First-principles data

1. TiO2(B) (C2/m, No. 12): PBE hole mass (harmonic mean over directions) 3.684 m_e; vs measured: TiO2 (anatase, I41/amd): hole mass = 0.8 m_e
2. Cd1 O5 Zn4 (Cm, No. 8), +1.6% equibiaxial strain in (001), other strain components zero: PBEsol mean distance to the nearest neighbour 2.011 Å, shortest distance from Zn to its first shell of neighbours 1.975 Å, longest distance from Zn to its first shell of neighbours 2.010 Å
3. Nb2TiWS8 (Cm): AM05 density of states within about 0.4 eV of the Fermi level 0.374 states/eV per atom
4. Co3 Fe4 Ni1 (Im-3m, No. 229), +1% uniaxial strain parallel to [111]: PET-OMat-S (machine-learned potential) energy relative to the unstrained cell 1.003 meV/atom, uniaxial stress, positive in tension 2.750 GPa
5. InGaS2, sheet, -0.5% uniaxial strain along a shortest lattice vector: CHGNet 0.3.0 (machine-learned potential) energy relative to the unstrained cell 0.059 meV/atom, uniaxial stress, positive in tension -0.135 N/m
6. Mo2 Ta1 Ti1 (P4/mmm, No. 123): PET-OMat-S (machine-learned potential) elastic constant C44 7.65 GPa, Poisson's ratio (Hill average) 0.446, longitudinal speed of sound in a polycrystal 4.496 km/s, transverse speed of sound in a polycrystal 1.402 km/s, elastic Debye temperature 187.2 K
7. ScAlN2 (R3m): PBEsol volume 12 Å³/atom
8. GaNbS2Se2 (P2/m): PBE+D3(BJ) energy of formation -0.6 eV/atom
9. Bi1 Br6 V1, 2D form, uniaxially strained by +2% along a shortest lattice vector: WC ionization energy 5.8 eV
10. Co2 Si2 Zr1 (I4/mmm, No. 139), ε = -2.25% along [110], all other strain components zero: WC density of states within about 0.2 eV of the Fermi level 0.467 states/eV per atom
11. Bi2RuFeO6 (C2/m), at 1.5 GPa: PBEsol density of states within about 0.2 eV of the Fermi level 0.600 states/eV per atom, spin polarisation near the Fermi level -34.46 %, largest spin moment on one atom 2.979 μB
12. Ba1 Te2 (I4/mcm, No. 140), (001) in-plane biaxial strain of +1%: PET-OMAD-S (machine-learned potential) energy relative to the unstrained cell 1.317 meV/atom, mean in-plane stress, positive in tension 0.565 GPa
13. PdPtGeSi (Pm), -2% biaxial strain in the (001) plane: PBEsol lattice constant a 5.530 Å, lattice constant b 3.521 Å, lattice constant c 6.212 Å, density 11.04 g/cm³, mean distance to the nearest neighbour 2.438 Å, shortest distance from Pt to its first shell of neighbours 2.401 Å
14. LiIn2H6 (P321): PET-OMat-S (machine-learned potential) volume 12 Å³/atom
15. Pt3 Ru5 (P-6m2, No. 187), (0001) in-plane biaxial strain of +0.8%: PBEsol+SOC theoretical band gap 0.0 eV
16. Al1 As1 In1 P1 (P3m1, No. 156), (0001) in-plane biaxial strain of +0.5%: GFN1-xTB (tight binding) (remark: without LO-TO splitting) top optical phonon 407 cm-1
17. Au1 Ga1 Li2 (F-43m, No. 216): PET-MAD-S 1.6 (machine-learned potential) lowest optical phonon at the zone centre (negative if imaginary) 126.7 cm⁻¹
18. Al3 As1 P1 Sb1 (Cm, No. 8): PBE+D3(BJ) mean electron mass 0.33 m_e
19. Ba1 Se3 V1 (P63/mmc, No. 194), ↑↓↑↓ spin stacking of (0001) planes: optB88-vdW net moment 0.0 μB/atom
20. As1 F6 Li1 (R-3, No. 148), +3% equibiaxial strain in (10-10), other strain components zero: PBE mean electron mass 1.24 m_e
21. O6 Sn1 Sr2 Ti1 (P4/mmm, No. 123): PBE energy of formation -2.6 eV/atom
22. rutile GeO2 (P42/mnm, No. 136), +1% equibiaxial strain in (001), other strain components zero: PBEsol energy relative to the unstrained cell 2.316 meV/atom, mean in-plane stress, positive in tension 4.366 GPa
23. GaInB2N4 (P2/m): PBEsol density 4.862 g/cm³, mean distance to the nearest neighbour 1.543 Å, lattice constant a 5.193 Å, lattice constant b 3.266 Å, lattice constant c 5.670 Å, β of the conventional cell 111.4 °
24. Fe1 O6 Pb2 Ta1 (C2/m, No. 12): rSCAN largest spin moment on one atom 4.132 μB; vs measured: Fe1 O6 Pb2 Ta1 (alloy, R3m): ordered moment = 3.08 μB (for Fe, 10 K, neutron powder diffraction)